Computed values

| Compound | Symmetry | System | Functional | Remark | ω_max(Γ) [cm^-1] | measured |
|---|---|---|---|---|---|---|
| MoSi2-type Ti2Pd | #139 | - | GGA-PBEsol | without LO-TO splitting | 316 | - |
| trigonal actinium oxide (Ac2O3) | #164 | - | GGA-PBEsol | without LO-TO splitting | 417 | - |
| Ir2CuZn | P4mm | +1.5% uniaxial strain along [100] | MACE-MPA-0 (machine-learned potential) | without LO-TO splitting | 197 | - |
| Pt3Au2Cu | P-3m1 | -1% uniaxial strain along [1-100] | r2SCAN meta-GGA | without LO-TO splitting | 240 | - |
| monoclinic CaBiSe3 | #12 | - | GGA-PBEsol | without LO-TO splitting | 208 | - |
| HfPbS3Te | P3m1 | - | rVV10 | without LO-TO splitting | 306 | - |
| Ni5Au | P4/mmm | - | HSE06 hybrid DFT | doubtful: the run may have ended in a false, metastable or unconverged electronic or spin state; without LO-TO splitting | 422 | - |
| Mn2CoAl | F-43m | +1.5% biaxial strain in the (110) plane | PET-OMat-S+D3(BJ) (machine-learned potential) | without LO-TO splitting | 378 | - |
| CsRb2TlCl4 | P2/m | - | GGA-PBEsol | without LO-TO splitting | 150 | - |
| monoclinic Cu2ZnSnSeSTe2 | #8 | - | MACE-MPA-0 (machine-learned potential) | without LO-TO splitting | 268 | - |
| orthorhombic germanium ditelluride (GeTe2) | #43 | under biaxial strain of +3% in the (001) plane, other dimensions fixed | r2SCAN meta-GGA | without LO-TO splitting | 252 | - |
| tetragonal TiCoPtAl | #119 | - | GGA-PBEsol | without LO-TO splitting | 363 | - |
| rhombohedral Be3ZnS2Se2 | #160 | - | r2SCAN meta-GGA | without LO-TO splitting | 612 | - |
| trigonal MgZn2O3 | #157 | - | r2SCAN meta-GGA | without LO-TO splitting | 561 | - |
| B2AsSb | R3m | -1.5% uniaxial strain along [1-100] | GGA-PBEsol | without LO-TO splitting | 679 | - |
| tetragonal Pb5GeSn4 | #119 | at 4 GPa | r2SCAN meta-GGA | without LO-TO splitting | 194 | - |
| cubic silicon diarsenide | - | - | r2SCAN meta-GGA | without LO-TO splitting | 317 | - |
| rhombohedral Pb4CdSTe4 | #166 | - | r2SCAN meta-GGA | without LO-TO splitting | 188 | - |
| Sn2Si7C | R3m | -1.5% biaxial strain in the (0001) plane | MACE-MPA-0 (machine-learned potential) | without LO-TO splitting | 575 | - |
| La2CaSnO6 | R-3 | - | PET-OMAD-S (machine-learned potential) | without LO-TO splitting | 592 | - |
| tetragonal CsNaCdS2 | #119 | - | DFT-LDA | without LO-TO splitting | 302 | - |
| tetragonal PbGaAlSe4 | #125 | - | GGA-PBEsol | without LO-TO splitting | 386 | - |
| monoclinic Sr3Al2As3P | #5 | [100] axis strained uniaxially by -2.4% | PET-OMat-S (machine-learned potential) | without LO-TO splitting | 375 | - |
| monoclinic Hg6S5Se | #12 | - | HSE06 hybrid DFT | without LO-TO splitting | 236 | - |
| trigonal TaNbSi2C4 | #156 | -3% equibiaxial strain in (10-10) | PET-OMat-S (machine-learned potential) | without LO-TO splitting | 763 | - |
| cubic NiAu7 | #225 | - | EAM (force field) | without LO-TO splitting | 137 | - |
| trigonal CsRb2Cl3 | #164 | - | r2SCAN meta-GGA | without LO-TO splitting | 152 | - |
| tetragonal Ti2ZrAl5 | #139 | - | GGA-PBEsol | without LO-TO splitting | 335 | - |
| ramsdellite TiO2 | Pnma | - | HSE06 hybrid DFT | without LO-TO splitting | 873 | TiO2 (rutile, P42/mnm): highest zone-centre phonon = 826 cm⁻¹ (Raman-active B2g mode) |
| monoclinic VMoS4 | #6 | - | rVV10 | without LO-TO splitting | 390 | - |
| monoclinic HfO2 | P21/c | +3.38% shear strain between [001] and [010] | GGA-PBEsol | without LO-TO splitting | 759 | unstrained HfO2 (P21/c): highest zone-centre phonon = 773 cm⁻¹ (Raman scattering) |
| trigonal Mg4Zn2S3Se3 | #156 | keeping the Cd4Zn2S3Se3 lattice | MACE-MPA-0 (machine-learned potential) | without LO-TO splitting | 322 | - |